| compound | space group | system | observed | method | remark | result |
|---|---|---|---|---|---|---|
| SrCuTeO6 | #149 | neutral O self-interstitial, 27-atom cell | - | r²SCAN | - | average DOS within approximately ±0.4 eV of the Fermi level 0.193 states/eV per atom; spin polarization around the Fermi energy 54.35 %; net magnetic moment of the simulation cell (spin only) 2.996 Bohr magnetons; maximum spin magnetic moment on a single atom 1.000 Bohr magnetons |
| Ta6W2SeSTe14 | #6 | - | - | MS-PBEl | doubtful: the cells may differ in a second way, such as a distortion that only some of them made, so their differences needn't come from the stated change | average DOS within approximately ±0.4 eV of the Fermi level 0.566 states/eV per atom |
| AgCu2O4 | #15 | Pt replacing Cu, 1 in 8 | - | HISS+SOC | - | average DOS within approximately ±0.4 eV of the Fermi level 0.226 states/eV per atom |
| dichromium boride | #70 | - | - | WC | - | average DOS within approximately ±0.4 eV of the Fermi level 0.809 states/eV per atom |
| LaRhPF | #129 | - | - | HSE06 | - | average DOS within approximately ±0.4 eV of the Fermi level 0.268 states/eV per atom |
| Sc4Nb6Ge5As | #38 | far pair | - | HSE06 | - | average DOS within approximately ±0.4 eV of the Fermi level 0.400 states/eV per atom |
| FeGaGe | #70 | Sn replacing Ge, 25% Sn | - | HSE03 | - | average DOS within approximately ±0.4 eV of the Fermi level 0.355 states/eV per atom; spin polarization around the Fermi energy -6.92 %; net magnetic moment of the simulation cell (spin only) 10.45 Bohr magnetons; maximum spin magnetic moment on a single atom 2.959 Bohr magnetons |
| Sn2Si6C7Ge | #160 | neutral Ge self-interstitial, 48-atom cell | - | vdW-DF2 | - | average DOS within approximately ±0.4 eV of the Fermi level 0.082 states/eV per atom |
| MoRh7 | #225 | neutral Rh vacancy defect (next to 12 Rh), 32-atom cell | - | r2SCAN+D3(BJ)-ATM | - | average DOS within approximately ±0.4 eV of the Fermi level 1.098 states/eV per atom |
| Co2FeSi | #225 | - | ordered moment 2.6 μB (L2_1 full Heusler, for Fe, 300 K, XMCD at L2) | mTASK | - | average DOS within approximately ±0.4 eV of the Fermi level 0.147 states/eV per atom; spin polarization around the Fermi energy 78.59 %; maximum spin magnetic moment on a single atom 3.185 Bohr magnetons |
| MgLaCu2Al | #119 | - | - | HSE06 | - | average DOS within approximately ±0.4 eV of the Fermi level 0.629 states/eV per atom |
| LaAu5 | #191 | - | - | r2SCAN+SOC | - | average DOS within approximately ±0.4 eV of the Fermi level 0.510 states/eV per atom |
| Y8BTe4S3 | R-3m | C substituting for S, 1 in 6 | - | HSE06 | - | average DOS within approximately ±0.4 eV of the Fermi level 0.275 states/eV per atom |
| W2Rh3Zn | #123 | neutral Zn-on-Rh antisite defect (next to 4 Rh, 4 W and 4 Zn), 24-atom cell | - | PBEsol | - | average DOS within approximately ±0.4 eV of the Fermi level 0.501 states/eV per atom |
| CaPd6Cu6 | #12 | neutral Cu vacancy defect (site 2 of 2), 26-atom cell | - | BEEF-vdW | - | average DOS within approximately ±0.4 eV of the Fermi level 0.426 states/eV per atom |
| Ag2CuSbS4 | #121 | Se replacing S, 1 in 16 | - | HSE06 | doubtful: the average over energy may be far from the value at the Fermi level itself, and can even change the other way | average DOS within approximately ±0.4 eV of the Fermi level 0.020 states/eV per atom |
| InAlPSb | #156 | neutral Sb-on-P antisite defect, 36-atom cell | - | PBEsol | - | average DOS within approximately ±0.4 eV of the Fermi level 0.122 states/eV per atom |
| YbMgGe | Pnma | neutral Yb vacancy, 24-atom cell | - | PBEsol | - | average DOS within approximately ±0.4 eV of the Fermi level 4.502 states/eV per atom |
| Ca3Zn | #63 | neutral Ca vacancy defect (6-fold site), 24-atom cell | - | HSE06 | - | average DOS within approximately ±0.4 eV of the Fermi level 0.813 states/eV per atom |
| ZrRhNiIn | F-43m | - | - | r²SCAN | - | average DOS within approximately ±0.4 eV of the Fermi level 0.752 states/eV per atom |
| Au5Ga2Ge2 | #12 | Cd replacing Ga, 1 in 6 | - | HSE06 | - | average DOS within approximately ±0.4 eV of the Fermi level 0.295 states/eV per atom |
| ZrCo3Si2 | #191 | Ge replacing Si, 1 in 12 | - | HSE06 | - | average DOS within approximately ±0.4 eV of the Fermi level 0.322 states/eV per atom |
| SnGeIn4Se8 | #160 | - | - | r²SCAN | - | average DOS within approximately ±0.4 eV of the Fermi level 0.227 states/eV per atom |
| MgY4Ga3 | #123 | neutral Y-on-Ga antisite defect (site 1 of 3), 32-atom cell | - | r2SCAN+D3(BJ) | - | average DOS within approximately ±0.4 eV of the Fermi level 0.742 states/eV per atom |